Computed values

With r²SCAN, we obtain for Rb2BeP2 (Cmc21) a volume of 25.5 Å³/atom.

With r²SCAN, we obtain for SrNi2P4 (I4/mmm, no. 139) a volume of 16.9 Å³/atom.

Calculations on Zr2N2S (P-3m1) with r2SCAN+rVV10 yield a volume of 14.5 Å³/atom. Measurements on Zr2N2S (P-3m1) find a volume of 14.43 Å³/atom (diffraction).

Calculations on Cr2(BO3)F3 (P2/c, no. 13) with r2SCAN+U yield a volume of 9.6 Å³/atom.

With r2SCAN+rVV10, we obtain for slaked lime (Pca21, no. 29) a volume of 9.3 Å³/atom. In experiments on Ca(OH)2 (P-3m1), the volume is 10.96 Å³/atom (298 K, diffraction).

Calculations on BaSn2 (P21/m) (no spin) with GGA-PBE yield a volume of 38.9 Å³/atom. Experimentally, BaSn2 (P-3m1) has a volume of 34.65 Å³/atom (293 K, diffraction).

With r²SCAN, we obtain for potassium metaantimonate (I4132, no. 214) a volume of 14.9 Å³/atom. In the lab, KSbO3 (R-3) shows a volume of 15.11 Å³/atom (diffraction).

With GGA-PBE, we obtain for EuIrCu (Imma, no. 74) a volume of 18.0 Å³/atom.

Calculations on sodium nitrite (Imm2, no. 44) with GGA-PBE yield a volume of 14.1 Å³/atom. As measured, it has a volume of 13.92 Å³/atom (diffraction).

With r²SCAN, we obtain for ordered ZrSb0.5As0.5 (R3m, no. 160) a volume of 22.4 Å³/atom.

Calculations on MnAuF5 (C2/c, no. 15) with r2SCAN+U yield a volume of 15.2 Å³/atom.

Calculations on Sc3MgAu2In3 (P-62m, no. 189) (spin-restricted) with r²SCAN yield a volume of 20.7 Å³/atom.